DFT results

orthorhombic Fe2Cu4PtNi (Amm2, #38) by PET-OMat-S (machine-learned potential) → formation energy 0.02 eV atom⁻¹
GaBAs2 (R3m), (11-20) surface, 5.5 Å film by PBEsol → surface energy per unit area 0.70 J m-2
mohite (Cu2SnS3), (010) surface, 11.6 Å thick by PBE → nearest-neighbor distance averaged over all atoms 2.305 Å, smallest interatomic separation 2.222 Å
trigonal InGaPSb (P3m1, #156), (11-20) surface, 6.4 Å thick by PBE → electron affinity χ 4.56 eV
monoclinic AgSbBr4 (P2/m, #10), point defect Ag_{i}^0, 24-atom supercell by LDA (remark: doubtful) → net spin magnetization integrated over the cell 0.370 Bohr magnetons, maximum local spin moment 0.107 Bohr magnetons
GaAlInN3 (P3m1), neutral Al-on-Ga antisite, 24-atom cell, from the pure elements by MACE-MPA-0+D3(BJ) (machine-learned potential) → defect formation energy -2.21 eV
orthorhombic In2PBr (Pmn21, #31), (100) surface, 8.3 Å thick by r²SCAN (remark: doubtful: it includes the strain energy of another functional's geometry) → surface energy per unit area 0.11 J m-2
PdNiGeSi, (010) film, about 12 Å thick (on the ordered crystal's own axes), with Pt for the outermost Ge by LDA → DOS near EF (about ±0.2 eV) 0.503 states/eV per atom
YGaSe3 (P3m1), neutral Y vacancy, 35-atom cell by HSE06 → net spin magnetization integrated over the cell 1 Bohr magnetons, maximum local spin moment 0.317 Bohr magnetons
orthorhombic Hg2ZnTe3 (Imm2, #44), (010) surface, 20.6 Å thick by PBEsol (remark: doubtful: it includes the strain energy of another functional's geometry) → surface energy per unit area 0.19 J m-2
monoclinic NbWSe4 (C2/m, #12) by PBE+D3(BJ) → calculated energy gap 0.00 eV
orthorhombic In5GaAl2P6Sb2 (Fmm2, #42) by r²SCAN → density ρ 4.567 g/cm^3, nearest-neighbor distance averaged over all atoms 2.485 Å, unit-cell parameter a 8.319 Å, b 8.359 Å, cell parameter along the c axis 23.57 Å, mean interatomic distance between gallium and its 4 nearest neighbouring atoms 2.505 Å
SrAlGe, film, in (11-20) orientation,, roughly 11 angstroms thick, using the ordered phase's crystallographic axes, outermost aluminum atoms replaced by gallium by PBEsol+D3(BJ) → calculated energy gap 0.00 eV
corundum-type In2O3 (R-3c), (0001) surface, 9.8 Å film by PBE → electron affinity χ 5.07 eV; vs experimental value: In2O3 (Ia-3): electron affinity = 4.45 eV
cotunnite-type CaH2 by PBE → calculated energy gap 2.99 eV
CuPt-ordered Ga2PAs by r²SCAN → calculated widest gap in the density of states around EF 1.175 eV, calculated occupied-unoccupied gap 1.175 eV; vs experimental value: Ga2PAs (alloy, F-43m): band gap = 2.0 eV (300 K)